Within LDA, HfTa<sub>3</sub> (space group No. 187) is found to have a volume per atom of 18.1 A^3/atom. InAs (-3% biaxial strain in the (001) plane) was studied in HSE06, where its computed minimum direct band gap equals 0.463 eV. As measured, InAs (F-43m) has a band gap of 0.42 eV (at 2 K, by photoluminescence, on a single crystal). Pb<sub>2</sub>ZrSnO<sub>6</sub> (space group No. 38) was studied in PBEsol, where its volume per atom equals 14.1 A^3/atom. Within r2SCAN, Li<sub>2</sub>TaNbS<sub>6</sub> (space group No. 146) (+2% biaxial strain in the (0001) plane) is found to have a computed bandgap energy of 1.07 eV. Within PBEsol, Ge<sub>2</sub>SnN<sub>4</sub> (space group No. 6) (remark: doubtful) is found to have a hole eff. mass (directional harmonic avg.) of 1.877 m₀. Within CHGNet 0.3.0 (machine-learned potential), Na2FBr (space group Pmmn) (-2.4% biaxial strain in the (100) plane, other dimensions held) is found to have a total energy per atom referenced to zero strain of 5.669 meV/atom and an average in-plane stress (σ<sub>xx</sub> + σ<sub>yy</sub>)/2 (tensile > 0) of -1.806 GPa. Within LDA, Pr<sub>2</sub>CuO<sub>4</sub> (space group No. 139) is found to have a net magnetization of 0.50 μB/atom. Within PET-OMat-S (machine-learned potential), zinc-blende ZnS (-2.4% biaxial strain in the (001) plane) is found to have a total energy per atom referenced to zero strain of 6.833 meV/atom and an average in-plane stress (σ<sub>xx</sub> + σ<sub>yy</sub>)/2 (tensile > 0) of -2.315 GPa. Within PBE, Au<sub>2</sub>AsPO<sub>8</sub> (space group No. 5) is found to have an E<sub>f</sub> of -0.98 eV atom⁻¹. Within PBE, skutterudite NiSb<sub>3</sub> is found to have an E<sub>f</sub> of -0.05 eV atom⁻¹. Within r2SCAN, Ba<sub>4</sub>BiSb (space group No. 107) (-1% biaxial strain in the (001) plane) is found to have an out-of-plane strain normal to (001) of 0.469 %. Within BLYP, ordered Sn<sub>0.5</sub>Si<sub>0.5</sub>C (space group No. 160) (remark: without LO-TO splitting) is found to have a highest phonon wavenumber at q = 0 (without LO–TO splitting) of 762 cm⁻¹. Within PET-OMat-S (machine-learned potential), NiB (space group No. 194) is found to have a lowest ω<sub>opt</sub>(Γ) (< 0 if imaginary) of 200.7 cm⁻¹. Within LDA, ordered Si<sub>0.5</sub>Ge<sub>0.125</sub>Sn<sub>0.375</sub> (space group No. 8) (-4.5% biaxial strain in the (001) plane, other dimensions held) is found to have an electronic DOS in a window of about ±0.2 eV centered on the Fermi energy of 0.165 states/eV per atom, a total energy per atom referenced to zero strain of 52.95 meV/atom and an average in-plane stress (σ<sub>xx</sub> + σ<sub>yy</sub>)/2 (tensile > 0) of -8.325 GPa. Within AM05+U, K<sub>2</sub>SrH<sub>2</sub>Br<sub>2</sub> (space group No. 123) (on the lattice of K2CaH2Br2) is found to have a hole eff. mass (directional harmonic avg.) of 0.995 m₀. Zn<sub>5</sub>HgSe<sub>6</sub> (space group No. 156) was studied in HSE06, where its computed minimum direct band gap equals 1.478 eV. Within SevenNet-0 (machine-learned potential), Sb<sub>4</sub>O<sub>5</sub>S<sub>5</sub> (space group No. 2) is found to have a volume per atom of 23.0 A^3/atom. cuprostibite (Cu<sub>2</sub>Sb) was studied in PBEsol, where its electronic DOS in a window of about ±0.2 eV centered on the Fermi energy equals 0.292 states/eV per atom. Within LAK, AuAg (space group No. 166) (remark: doubtful: it includes the strain energy of another functional's geometry) is found to have an E<sub>f</sub> of -0.04 eV atom⁻¹. Experimentally, Ag0.5Au0.5 (alloy, Fm-3m) has a formation enthalpy of -0.95 kcal/mol (solid solution). Sr<sub>2</sub>Mn<sub>3</sub>In<sub>4</sub>Pb (space group No. 115) was studied in PBE, where its volume per atom equals 26.8 A^3/atom. LaAsO<sub>4</sub> (space group No. 141) (at 16 GPa) was studied in PBE+D3(BJ), where its volume per atom equals 13.7 A^3/atom. Within PET-OMat-S+D3(BJ) (machine-learned potential), BiBr<sub>3</sub> (space group No. 147) is found to have an E<sub>f</sub> of -1.01 eV atom⁻¹. As measured, BiBr3 (P21/c) has a formation enthalpy of -276 kJ/mol, or -0.715 eV per atom (at 298 K). Ag<sub>2</sub>InSn (space group No. 65) was studied in PW91, where its volume per atom equals 21.9 A^3/atom. ordered Sn<sub>0.75</sub>Ge<sub>0.25</sub>O<sub>2</sub> (space group No. 121) (-2.4% biaxial strain in the (001) plane) was studied in PBEsol, where its a-axis length equals 4.834 Å, its c equals 10.92 Å, its calculated density equals 7.246 g/cc, its average nearest-neighbor distance equals 1.911 Å, its shortest O nearest-neighbour distance equals 1.779 Å and its maximum distance from O to its first-shell neighbors equals 2.252 Å. Within PBE0@PBE, SnSSe (space group No. 160) (-0.8% uniaxial strain along [1-100]) is found to have a computed minimum direct band gap of 1.880 eV. Within vdW-DF-cx, AgTlSe<sub>2</sub> (space group No. 160) is found to have an electronic DOS in a window of about ±0.2 eV centered on the Fermi energy of 0.287 states/eV per atom and a ⟨v<sub>F</sub>⟩ of 3.231 10⁵ m/s. α-Ga<sub>2</sub>O<sub>3</sub> (-1.2% uniaxial strain along [11-20]) was studied in vdW-DF-cx, where its m<sub>e</sub>* equals 0.23 m₀. In experiments on Ga2O3 (alpha (corundum, rhombohedral), R-3c), the electron mass is 0.297 m_e (film, in the basal plane, infrared ellipsometry). Within PET-OMat-S (machine-learned potential), PbMgTa<sub>2</sub>N<sub>4</sub> (space group No. 119) (remark: without LO-TO splitting) is found to have a highest phonon wavenumber at q = 0 (without LO–TO splitting) of 503 cm⁻¹. Within PBE, RuCo<sub>3</sub>Si<sub>8</sub> (space group No. 166) is found to have a volume per atom of 13.4 A^3/atom. C (space group No. 166) (-1% biaxial strain in the (0001) plane) was studied in GFN1-xTB (tight binding) (remark: without LO-TO splitting), where its highest phonon wavenumber at q = 0 (without LO–TO splitting) equals 1565 cm⁻¹. When unstrained C (diamond, Fd-3m) is measured, the highest zone-centre phonon is 1332 cm⁻¹ (single crystal, Raman). CuAu-ordered Al<sub>0.5</sub>Ga<sub>0.5</sub>N was studied in LDA, where its lowest ω<sub>opt</sub>(Γ) (< 0 if imaginary) equals 256.4 cm⁻¹. monoclinic GaAlO<sub>3</sub> (-3% uniaxial strain along [010]) was studied in PBEsol, where its hole eff. mass (directional harmonic avg.) equals 3.836 m₀.